Mg2ZnO3 (P-3m1), +1% biaxial strain in the (0001) plane by PET-OMat-S (machine-learned potential) => cell volume per atom 10.0 Å3/atom
MgCdCu2O4 (Pm), Pm order with 62% unlike pairs by DFT (PBEsol) => cell volume per atom 12.2 Å3/atom
HfSi3C4 (P3m1) by SevenNet-0 (machine-learned potential) => cell volume per atom 11.7 Å3/atom
LiGaO2 (P4/mmm), -1.6% uniaxial strain along [001] by SevenNet-l3i5+D3(BJ) (machine-learned potential) => cell volume per atom 8.3 Å3/atom; vs measured: unstrained LiGaO2 (Pna21): volume 10.75 Å³/atom (diffraction)
In4ZnSiN6 (Cm) by DFT (PBE) => cell volume per atom 14.0 Å3/atom
ordered CuIn0.25Ga0.75O2 (P-3m1), +3% biaxial strain in the (0001) plane by DFT (PBE) => cell volume per atom 12.7 Å3/atom
LaAu3GeAl (P2/m) by DFT (PBE) => cell volume per atom 20.7 Å3/atom
YLa (P3m1) by DFT (PBE) => cell volume per atom 34.7 Å3/atom
Nb5VN6 (P-6m2), -2% biaxial strain in the (11-20) plane by PET-OMAD-S (machine-learned potential) => cell volume per atom 9.9 Å3/atom
Ni3PdGe4 (Pm) by DFT (PBEsol) => cell volume per atom 13.8 Å3/atom
ordered GeS0.5Te0.5 (P4/mmm) by DFT (PBE) => cell volume per atom 23.8 Å3/atom
ordered AlP0.5As0.25Sb0.25 (Pmm2) by PET-OMAD-S (machine-learned potential) => cell volume per atom 23.0 Å3/atom
Zr2CN (R-3m) by DFT (PBEsol) => cell volume per atom 12.3 Å3/atom
tetradymite-type Sb2SeTe2, +1.6% biaxial strain in the (0001) plane by rev-vdW-DF2 => cell volume per atom 32.1 Å3/atom; vs measured: unstrained Sb2SeTe2 (R-3m): volume 30.32 Å³/atom (302 K, diffraction)
ZnAuOsTa (P4mm), at 8 GPa by PET-OMAD-S (machine-learned potential) => cell volume per atom 14.9 Å3/atom
In3Ni2 (P-3m1), +0.5% biaxial strain in the (11-20) plane by MACE-MPA-0 (machine-learned potential) => cell volume per atom 18.4 Å3/atom; vs measured: unstrained In3Ni2 (P-3m1): volume 17.65 Å³/atom (diffraction)